Al₄PAs₃ [Pmm2, No. 25] (uniaxial strain ∥ [001]: -4.5%, transverse dimensions constant) was studied in r²SCAN, where its computed band gap equals 1.43 eV.
A15-type V₃Ge (ε_[001] = -1.5%, uniaxial) was studied in WC, where its computed band gap equals 0.00 eV. In experiments on unstrained V3Ge (Pm-3n), the band gap is 0 eV (a metal, no gap).